compound & symmetry & system & experiment & theory & result \\
\hline
Nb$_2$TiBr$_6$ & P$\bar{1}$ & - & - & HSE06 & theoretical bandgap 1.26 eV \\
Nb$_6$ZrC & I4/mmm & - & - & r2SCAN+rVV10 & volume per atom 17.0 Å3/atom \\
Al$_3$Co$_8$Mn$_5$ & C2/m & - & - & r2SCAN & volume per atom 11.6 Å3/atom \\
ScAgSe$_2$ & R$\bar{3}$m & - & - & HSE06 & theoretical lowest direct bandgap 2.23 eV \\
Fe$_8$Si$_3$O$_{16}$ & Cm & - & - & r2SCAN+U & net magnetization 0.30 μ_B/atom \\
Ti$_2$Li$_3$B$_6$ & P$\bar{6}$m2 & - & - & r2SCAN & net magnetization 0.00 μ_B/atom \\
VFeP & Pnma & - & - & r2SCAN & formation energy per atom -0.71 eV/atom \\
KMg4P3 & R-3m & - & - & r2SCAN+rVV10 & formation energy per atom -0.79 eV/atom \\
SnNiKO$_4$ & P2 & - & - & r2SCAN & theoretical lowest direct bandgap 0.65 eV \\
Os$_2$MgO$_6$ & P312 & - & - & r2SCAN & volume per atom 10.3 Å3/atom \\
TiPbF$_6$ & Fm$\bar{3}$m & element: K & - & r2SCAN+U & mean binding energy of potassium in the interstices 2.38 eV/atom; mean potassium intercalation potential 2.38 V; relative volume change on filling with potassium 1.0 %; number of K atoms inserted per formula unit 1; energy above competing phases after full K insertion 75 meV per atom \\
HgCu$_2$Y$_2$Te$_5$ & R3m & - & - & HSE06 & theoretical bandgap 0.93 eV \\
FeMnCl$_2$F$_4$ & P$\bar{4}$2$_1$m & - & - & r2SCAN+U & volume per atom 15.2 Å3/atom \\
tetragonal ScZrNiC₃ & P4/nmm & - & - & r2SCAN & net magnetization 0.00 μ_B/atom \\
chromic fluoride & Imma & - & CrF3 (R-3c): ordered moment = 3 μB (for Cr, 4.2 K) & r2SCAN+U & maximum local moment m$_{max}$ 2.39 μB; magnetization 0.00 T; magnetic energy difference ΔE = E$_{other}$ − E$_{FM}$ (lowest-energy other order) -22 meV per magnetic atom \\
SrCs$_2$Br$_2$Cl$_2$ & I2$_1$2$_1$2$_1$ & - & - & r2SCAN+rVV10 & volume per atom 36.8 Å3/atom \\
Mo$_3$Ti$_3$Ge$_2$C & P$\bar{6}$2m & - & - & r2SCAN & net magnetization 0.00 μ_B/atom \\
Y$_3$SbTe$_2$Cl$_2$ & Cmmm & - & - & r2SCAN+rVV10 & theoretical monolayer E$_g$,dir − E$_g$ 0.48 eV; depth of the highest occupied state below the vacuum level in an isolated layer 5.19 eV; vacuum level difference across the freestanding monolayer 0.00 eV; theoretical bandgap difference ΔE$_g$ (isolated layer minus bulk crystal) 0.04 eV; 2D magnetization M$_{2D}$ of a freestanding layer 0 μB per nm² \\
SnZn$_3$O$_2$N$_2$ & Pm & - & - & r2SCAN & formation energy per atom -0.81 eV/atom \\
ZrScGe$_3$ & Pmmn & - & - & r2SCAN & net magnetization 0.00 μ_B/atom \\
Cu$_8$B$_{24}$S$_{13}$ & P1 & - & - & r2SCANh & formation energy per atom -0.36 eV/atom \\
α-sodium vanadium trioxide & - & - & band gap = 3.1 eV (powder, 295 K, diffuse reflectance) & r2SCAN & theoretical bandgap 3.61 eV \\
Ba3Be2Si2O9 & C2 & - & - & PBEsol, at 300 K with vibrations & PBEsol volume at 300 K including vibrational effects 14.53 Å3/atom \\
CsGaTe2 & C2/c & - & - & r2SCAN+rVV10 & formation energy per atom -0.89 eV/atom \\
AlSeI & Pmn21 & - & - & PBE & volume per atom 36.4 Å3/atom \\
Nb$_6$MnK$_2$Cl$_{18}$ & R$\bar{3}$ & - & - & r2SCAN+U & volume per atom 23.1 Å3/atom \\
rubidium hexafluorostannate(IV) & Fm$\bar{3}$m & - & - & r2SCAN+U & volume per atom 18.5 Å3/atom \\
NiSrAs & P6$_3$/mmc & - & - & r2SCAN & modulus of elasticity in shear 39 GPa; E-modulus 100 GPa \\
LiAcTiO4 & I-4 & - & - & HSE06 & theoretical bandgap 6.17 eV \\
RuLaSi$_2$ & Cmcm & - & - & r2SCAN & volume per atom 19.4 Å3/atom \\
CoSr$_3$O$_5$ & I4/mcm & - & - & r2SCAN & maximum local moment m$_{max}$ 2.90 μB; magnetization 0.00 T; magnetic energy difference ΔE = E$_{other}$ − E$_{FM}$ (lowest-energy other order) -5 meV per magnetic atom \\
Ga$_3$MnAs$_4$ & I$\bar{4}$2m & - & - & PBE & volume per atom 23.6 Å3/atom \\